First-principles data

cubic diamond (carbon) | DFT-PBEsol | mean κ_lat (T = 300 K): 2369 W/(m·K) | directionally averaged lattice thermal conductivity at 300 K without isotope scattering: 3256 W/(m·K); vs observed: thermal conductivity = 2000 W/(m K) (diamond, type I)
B3 aluminum arsenide | PET-OMat-S (machine-learned potential) | mean κ_lat (T = 300 K): 71.81 W/(m·K) | directionally averaged lattice thermal conductivity at 300 K without isotope scattering: 71.81 W/(m·K); vs observed: thermal conductivity = 91 W/(m K) (300 K, handbook value)
HfSiO4 (space group I41/amd) | DFT-PBEsol | mean κ_lat (T = 300 K): 19.08 W/(m·K) | κL (⊥ c, 300 K): 18.47 W/(m·K) | lattice contribution to the c-axis thermal conductivity at 300 K: 20.29 W/(m·K) | directionally averaged lattice thermal conductivity at 300 K without isotope scattering: 19.20 W/(m·K); vs observed: thermal conductivity = 11 W/(m K) (polycrystal, 295 K)
antifluorite sodium sulfide (space group Fm-3m, No. 225), P = 8 GPa | PET-MAD-S 1.6 (machine-learned potential) | mean κ_lat (T = 300 K): 21.68 W/(m·K) | directionally averaged lattice thermal conductivity at 300 K without isotope scattering: 21.80 W/(m·K)
SrMg2N2 (space group P-3m1), -0.8% uniaxial strain along [11-20] | PET-MAD-S 1.6 (machine-learned potential) | mean κ_lat (T = 300 K): 10.17 W/(m·K) | κL (⊥ c, 300 K): 11.21 W/(m·K) | lattice contribution to the c-axis thermal conductivity at 300 K: 8.075 W/(m·K) | directionally averaged lattice thermal conductivity at 300 K without isotope scattering: 10.32 W/(m·K)
tetragonal AlBAs2 (space group P-4m2, No. 115) | DFT-PBEsol | mean κ_lat (T = 300 K): 75.09 W/(m·K) | κL (⊥ c, 300 K): 82.11 W/(m·K) | lattice contribution to the c-axis thermal conductivity at 300 K: 61.05 W/(m·K) | directionally averaged lattice thermal conductivity at 300 K without isotope scattering: 76.15 W/(m·K)
wurtzite zinc oxide (space group P63mc, No. 186), under biaxial strain of +1.5% in the (0001) plane | PET-OMat-S+D3(BJ) (machine-learned potential) | mean κ_lat (T = 300 K): 44.91 W/(m·K) | κL (⊥ c, 300 K): 42.68 W/(m·K) | lattice contribution to the c-axis thermal conductivity at 300 K: 49.38 W/(m·K) | directionally averaged lattice thermal conductivity at 300 K without isotope scattering: 49.30 W/(m·K); vs observed: unstrained ZnO (P63mc): thermal conductivity = 54 W/(m K) (single crystal, along c, 300 K); unstrained ZnO (wurtzite, P63mc): thermal conductivity = 0.54 W/(cm K) (approximate value), thermal conductivity = 60 W/(m K) (in the basal plane)
alpha-Zr2N2S | PET-OMAD-S (machine-learned potential) | mean κ_lat (T = 300 K): 18.68 W/(m·K) | κL (⊥ c, 300 K): 22.99 W/(m·K) | lattice contribution to the c-axis thermal conductivity at 300 K: 10.07 W/(m·K) | directionally averaged lattice thermal conductivity at 300 K without isotope scattering: 19.88 W/(m·K)
O3-NaScO2 (space group R-3m, No. 166) | PET-OMat-S (machine-learned potential) | mean κ_lat (T = 300 K): 9.727 W/(m·K) | κL (⊥ c, 300 K): 11.94 W/(m·K) | lattice contribution to the c-axis thermal conductivity at 300 K: 5.300 W/(m·K) | directionally averaged lattice thermal conductivity at 300 K without isotope scattering: 9.731 W/(m·K)
chalcopyrite magnesium germanium phosphide | PET-OMAD-S+D3(BJ) (machine-learned potential) | mean κ_lat (T = 300 K): 12.14 W/(m·K) | κL (⊥ c, 300 K): 11.84 W/(m·K) | lattice contribution to the c-axis thermal conductivity at 300 K: 12.73 W/(m·K) | directionally averaged lattice thermal conductivity at 300 K without isotope scattering: 12.51 W/(m·K)
rock salt lithium chloride (space group Fm-3m, No. 225), P = 4 GPa | PET-MAD-S 1.6+D3(BJ) (machine-learned potential) | mean κ_lat (T = 300 K): 8.907 W/(m·K) | directionally averaged lattice thermal conductivity at 300 K without isotope scattering: 9.313 W/(m·K)
KNa2Sb (space group Fm-3m) | PET-MAD-S 1.6 (machine-learned potential) | mean κ_lat (T = 300 K): 1.418 W/(m·K) | directionally averaged lattice thermal conductivity at 300 K without isotope scattering: 1.420 W/(m·K)